Simulation summary

Q: What does PBE+D3(BJ) give for S [Pm-3m, cubic]?
A: The average volume per atom is 16.5 Å³ per atom.
When S (Fddd) is measured, the volume is 25.76 Å³/atom (298 K, diffraction).

Q: What does PBE+U give for Na2TaVO6 [P4/mmm, tetragonal]?
A: The average volume per atom is 11.8 Å³ per atom.

Q: What does PET-OMat-S (machine-learned potential) give for TiOsP [P-62m, hexagonal] (biaxial ε_∥ = -3%, (10-10) plane)?
A: The average volume per atom is 13.5 Å³ per atom.

Task: estimate the DFT (PBEsol) result for Cs2Pd3Se4 [Fddd, orthorhombic].
Answer: average volume per atom 28.2 Å³ per atom

Task: estimate the SevenNet-0 (machine-learned potential) result for B1 TiC.
Answer: average volume per atom 10.2 Å³ per atom
Experiment gives it a volume of 10.13 Å³/atom (diffraction).

Q: What does DFT (LDA) give for BiGeSbTe4 [I-4m2, tetragonal]?
A: The average volume per atom is 31.2 Å³ per atom.

Task: estimate the DFT (PBE) result for CrTiCN [Pmmm] (+2.4% biaxial strain in the (001) plane).
Answer: average volume per atom 9.8 Å³ per atom

Task: estimate the r2SCAN+D3(BJ) result for MoReS2Se2 [P-6m2] (+0.5% biaxial strain in the (0001) plane).
Answer: average volume per atom 18.8 Å³ per atom

Task: estimate the DFT (PBEsol) result for Ba2ZrTiO6 [P4/mmm, tetragonal] (+3% [110] uniaxial strain).
Answer: average volume per atom 13.8 Å³ per atom

Q: What does r2SCAN+rVV10 give for MgSnO2 [P4/nmm]?
A: The average volume per atom is 17.0 Å³ per atom.

Q: What does DFT (PBEsol) give for Ta3Ti2V2C7 [R-3m, rhombohedral] (biaxial ε_∥ = +1.5%, (11-20) plane)?
A: The average volume per atom is 10.3 Å³ per atom.

Task: estimate the DFT (PBEsol) result for KLaHfTiO6 [Pmm2, orthorhombic] (biaxial ε_∥ = -1.2%, (100) plane).
Answer: average volume per atom 12.6 Å³ per atom

Q: What does PET-OMAD-S (machine-learned potential) give for TaAl [P-6m2, hexagonal]?
A: The average volume per atom is 16.7 Å³ per atom.

Task: estimate the DFT (PBE) result for ordered Hf0.5Ti0.5O2 [P2/c, monoclinic] (-1% [001] uniaxial strain).
Answer: average volume per atom 11.3 Å³ per atom

Task: estimate the DFT (PBE) result for Hf2GeSiO8 [P-4m2] (at 1.5 GPa).
Answer: average volume per atom 10.5 Å³ per atom

Task: estimate the DFT (PBE) result for LaCrGe3 [P63/mmc, hexagonal] (biaxial ε_∥ = -1.5%, (11-20) plane).
Answer: average volume per atom 18.8 Å³ per atom
As measured, unstrained LaCrGe3 (P63/mmc) has a volume of 19.20 Å³/atom (295 K, diffraction).